{"formula": "AgGa₄AlSe₈", "sg": "P4̄2m", "case": "lattice parameters set to AgIn₄AlSe₈ values", "xc": "r²SCAN", "electron effective mass [electron masses]": 0.16}
{"formula": "corundum-type In₂O₃", "sg": "R3̄c", "case": "under uniaxial strain of -1.5% in the [11̄00] direction", "lab value": "unstrained In2O3 (Ia-3): band gap = 2.6 eV", "xc": "HSE06", "calculated smallest direct gap [eV]": 2.761, "energy relative to the unstrained cell [meV/atom]": 1.903, "uniaxial stress, positive in tension [GPa]": -3.098}
{"formula": "VAs", "sg": "I41md", "xc": "GAM", "elastic constant C44 [GPa]": 109.1, "Poisson's ratio (Hill average)": 0.234, "longitudinal speed of sound in a polycrystal [km/s]": 6.118, "transverse speed of sound in a polycrystal [km/s]": 3.604, "elastic Debye temperature [K]": 489.1}
{"formula": "NaAgGa₂Te₄", "sg": "I4̄2m", "xc": "HSE06", "volume [Å³ per atom]": 32.4}
{"formula": "NpCuPO", "sg": "P4/nmm", "case": "under uniaxial strain of +0.8% in the [001] direction", "xc": "HSE06", "magnetic moment [μB per atom]": 0.75}
{"formula": "α-O", "sg": "C2/m", "case": "initial structure: C2/c", "xc": "r²SCAN+D3(BJ)", "magnetic moment [μB per atom]": 1.00}
{"formula": "Si₃C₂", "sg": "I4̄m2", "xc": "PBEsol", "formation energy [eV per atom]": 0.59}
{"formula": "Cu₃TaS₃Te", "sg": "R3m", "xc": "PBEsol", "volume [Å³ per atom]": 21.3}
{"formula": "Mo₅Co", "sg": "Cmmm", "xc": "PBEsol+DMFT", "largest lasting moment of a d shell in the paramagnet [μB]": 1.045, "largest instantaneous moment of a d shell [μB]": 1.764, "mass enhancement of the quasiparticles": 2.048}
{"formula": "C₇H₇IN₂O", "sg": "P1̄", "case": "under 2 GPa pressure", "xc": "r²SCAN+D3(BJ)", "calculated band gap [eV]": 3.75}
{"formula": "C₁₂H₁₄N₄O₂", "sg": "P2₁/c", "case": "under 4.5 GPa pressure", "xc": "HLE16", "electron effective mass [electron masses]": 3.00}
{"formula": "Sr₃Al₂Ge₂", "sg": "Immm", "xc": "r²SCAN", "density of states within about 0.2 eV of the Fermi level [states/eV per atom]": 0.256}
{"formula": "Y₂FeC₂", "sg": "C2/m", "xc": "PBEsol", "formation energy [eV per atom]": -0.35}
{"formula": "cubic PbVO₃", "sg": "Pm3̄m", "lab value": "PbVO3 (P4mm): volume = 13.49 Å³/atom (293 K, diffraction)", "xc": "r²SCAN", "volume [Å³ per atom]": 11.6}
{"formula": "Cu₂ZnSiS₂Se₂", "sg": "Fmm2", "case": "under 8 GPa pressure", "xc": "PBEsol", "hole mass (harmonic mean over directions) [m_e]": 0.374}
{"formula": "Sr₂GeO₄", "sg": "I4/mmm", "xc": "SevenNet-0 (machine-learned potential)", "volume [Å³ per atom]": 13.5}